Formula & Space group & System & Theory & Remark & Result & experiment \\
\hline
La$_{2}$GeMoO$_{8}$ & I$\bar{4}$ & biaxially strained by +2.4% in the (001) plane & r2SCAN+SOC & - & energy relative to the unstrained cell 10.74 meV/atom; mean in-plane stress, positive in tension 5.072 GPa & - \\
ZrTiTa$_{4}$Mo$_{6}$ & C2/m & at a pressure of 2.5 GPa & r2SCAN & - & volume 16.6 Å³ per atom & - \\
Cu2InAlS3Se & P1 & - & HSE06 & - & calculated smallest direct gap 1.927 eV; hole mass (harmonic mean over directions) 0.544 m_e & - \\
Ti3Al & P63/mmc & - & PET-OMAD-S (machine-learned potential) & without LO-TO splitting & top optical phonon 312 cm⁻¹ & - \\
LiGeAs & R$\bar{3}$m & - & r2SCAN+rVV10 & without LO-TO splitting & top optical phonon 359 cm⁻¹ & - \\
Ba3AsBr3 & Pm-3m & - & MS0 & - & hole mass (harmonic mean over directions) 0.400 m_e & - \\
MnNiSe$_{2}$ & P$\bar{4}$m2 & - & rVV10 & - & density 5.924 g/cm³; mean distance to the nearest neighbour 2.363 Å; lattice constant a 3.698 Å; lattice constant c 5.568 Å; mean distance from the Ni site to its 8 nearest neighbours 2.489 Å & - \\
LaIrNi & Imma & - & HSE06 & - & calculated band gap 0.00 eV & - \\
Ta$_{2}$Si$_{3}$C$_{5}$ & P3m1 & - & OFR2 & - & density of states within about 0.2 eV of the Fermi level 0.302 states/eV per atom & - \\
Zr$_{6}$CuAg & Pm$\bar{3}$ & - & r2SCAN+SOC & - & density of states within about 0.2 eV of the Fermi level 1.219 states/eV per atom & - \\
Al$_{2}$GaB$_{2}$P$_{5}$ & Cm & [010] axis strained uniaxially by +3% & HSE06 & without LO-TO splitting & top optical phonon 711 cm⁻¹ & - \\
CrB-type YGe & - & [100] axis strained uniaxially by -2.4% & PBEsol & doubtful & energy relative to the unstrained cell 4.980 meV/atom & - \\
LiCuGa$_{2}$Se$_{4}$ & I$\bar{4}$2m & [100] axis strained uniaxially by +0.5% & HSE06 & - & volume 22.6 Å³ per atom & - \\
Sr$_{2}$La$_{4}$Pd$_{3}$Pt$_{3}$ & I4/mmm & - & PET-MAD-S 1.6 (machine-learned potential) & - & lowest optical phonon at the zone centre (negative if imaginary) 26.83 cm⁻¹ & - \\
Sc2InAl2N5 & R-3m & - & PET-MAD-S 1.6 (machine-learned potential) & - & elastic constant C44 142.8 GPa; Poisson's ratio (Hill average) 0.221; longitudinal speed of sound in a polycrystal 8.941 km/s; transverse speed of sound in a polycrystal 5.353 km/s; elastic Debye temperature 810.1 K & - \\
CsPb2F5 & I4/mmm & +1.6% uniaxial strain along [100], other dimensions held & HSE06+BSE & - & refractive index at 589 nm with excitons 2.013 & - \\
Ti2Co & I4/mmm & - & LAK & - & volume 15.3 Å³ per atom & Ti2Co (Fd-3m): volume = 12.70 Å³/atom (diffraction) \\
Zn$_{4}$Se$_{2}$STe & Pm & - & r2SCAN+rVV10 & - & density 5.223 g/cm³; mean distance to the nearest neighbour 2.474 Å; lattice constant a 5.503 Å; lattice constant b 4.095 Å; lattice constant c 8.170 Å; β of the conventional cell 90.61 ° & - \\
CaMnRhAsP & Imm2 & - & SG4 & - & calculated band gap 0.00 eV & - \\
MgIr2Al3 & P4/mmm & - & MACE-MPA-0 (machine-learned potential) & without LO-TO splitting & top optical phonon 342 cm⁻¹ & - \\
ScAlN$_{2}$ & P4/nmm & at a pressure of 4.5 GPa & PET-OMAD-S (machine-learned potential) & - & volume 9.7 Å³ per atom & - \\
Pb7SnTe8 & Fm-3m & - & HSE06 & - & calculated band gap 0.77 eV & - \\
HfZr$_{5}$N$_{2}$ & C2 & - & PET-OMat-S (machine-learned potential) & - & volume 18.1 Å³ per atom & - \\
Au2BrI & P-421m & - & LDA & - & mean electronic relative permittivity 6.973; long-wavelength refractive index (mean over directions) 2.641 & - \\